According to LDA, hexagonal ZrMoN2 [P-6m2, #187] has a formation energy of -1.29 eV per atom. At the PBE level, tetragonal MnCoCuAl [P4mm, #99] (remark: not the ground state) shows a lattice constant a of 2.956 Å, a lattice constant c of 5.773 Å, a density of 6.727 g/cm³, a mean distance to the nearest neighbour of 2.519 Å and a mean distance from Mn to its 14 nearest neighbours of 2.708 Å. According to rev-vdW-DF2, a 2D sheet of zirconium disulfide (double layer, interlayer rotation 180°, S at the Zr top site) has a computed smallest direct gap of 1.597 eV. According to PBE+D3(BJ), chalcopyrite cadmium germanium arsenide has a volume of 25.5 Å³ per atom. At the rev-vdW-DF2 level, a 2D sheet of SnBiSbS4 (double layer, interlayer rotation 180°, S–S eclipsed across the interface) shows a binding energy of the two layers of 0.164 J/m². At the PBE level, tetragonal MnFeCo2Pt2Ni2 [P4mm, #99] ((1+1) SL) shows a density of states within about 0.4 eV of the Fermi level of 0.952 states/eV per atom, a spin polarisation near the Fermi level of -21.98 % and a largest spin moment on one atom of 3.251 μB. According to r2SCAN, cubic strontium chloride has a volume of 28.6 Å³ per atom. When it is measured, the volume is 28.23 Å³/atom (diffraction). At the PBEsol level, rhombohedral ScTlS2 [R-3m, #166] shows a volume of 22.2 Å³ per atom. According to PBEsol, hexagonal NbSiC2 [P6_3mc, #186] has a formation energy of 0.13 eV per atom. According to r2SCAN, SiGe [Pmma] (2 + 2 superlattice) has a mean distance from Si to its 4 nearest neighbours of 2.385 Å. According to r2SCAN, PtRuNi2Si4 [Pm] (remark: doubtful: it includes the strain energy of another functional's geometry) has a formation energy of -0.55 eV per atom. According to PBE, tetragonal KLaRu2O6 [P4/mmm, #123] (remark: doubtful) has a magnetic moment of 0.08 μB per atom. According to PBEsol, a 2D sheet of thallium(I) oxide (double layer, interlayer rotation 180°, Tl–Tl eclipsed across the interface) has an ionization energy of 4.65 eV. According to SevenNet-l3i5 (machine-learned potential), Hf2Zr2H7O [Pm] (2 + 2 superlattice) has a volume of 9.8 Å³ per atom. According to PBE, triclinic Sc2TaNbO8 [P-1, #2] ((2+2) SL) has a computed band gap of 3.92 eV. According to LDA, monoclinic Ga3AlN2Sb2 [Cm, #8] has a density of states within about 0.4 eV of the Fermi level of 0.216 states/eV per atom. At the PET-OMAD-S (machine-learned potential) level, monoclinic Au2CuPdIn3Sn [Pm, #6] ((2+2) SL) shows a formation energy of -0.22 eV per atom. At the PBE+D3(BJ) level, a 2D sheet of VAsBr (two monolayers in the same orientation, arsenic above bromine) shows a lattice constant a of 3.313 Å, a mean distance to the nearest neighbour of 2.509 Å, a height between the outermost atoms of 10.03 Å and a spacing of the two layers' centres of 6.727 Å. At the PET-OMat-S (machine-learned potential) level, orthorhombic PdNiGe2 [Pmc2_1, #26] shows a formation energy of -0.36 eV per atom. According to PBEsol, tetragonal Mg3Zn3S2Se4 [P-4m2, #115] ((1+1) SL) has a volume of 23.1 Å³ per atom. According to PBEsol, monoclinic SnMoNi6 [P2_1/m, #11] ((2+2) SL) has a formation energy of -0.16 eV per atom. At the PBE+D3(BJ) level, trigonal ZrSnS2TeSe [P3m1, #156] ((2+2) SL) shows a density of states within about 0.4 eV of the Fermi level of 0.217 states/eV per atom. According to r2SCAN, In3GaAl2As6 [P-4m2] has a computed band gap of 0.90 eV. At the LDA level, orthorhombic Pt2GeSi [Pmc2_1, #26] shows a density of states within about 0.4 eV of the Fermi level of 0.260 states/eV per atom.